Calculated properties

We ran AM05 on CrLiO4Rb [P63] and found that its volume per atom is 17 Å³/atom. As measured, it has a volume of 16.92 Å³/atom (diffraction).
We ran DFT-HSE06 on Co2Ge3Hf2Si [Amm2] and found that its volume per atom is 15 Å³/atom.